First-principles data

orthorhombic C2N4Nb3Ta3 (#25), superlattice with 2/2 periodicity | DFT (LDA) | average volume per atom: 10.7 Å3/atom
InGa3P4 (Pmm2) | DFT-r2SCAN | average volume per atom: 21.5 Å3/atom
FeSeS (P2/m), 1 + 1 superlattice | PET-OMat-S+D3(BJ) (machine-learned potential) | average volume per atom: 14.7 Å3/atom
rhombohedral GaP (#166) | DFT-PBE | average volume per atom: 21.0 Å3/atom; vs measured: GaP (F-43m): volume 20.24 Å³/atom (diffraction)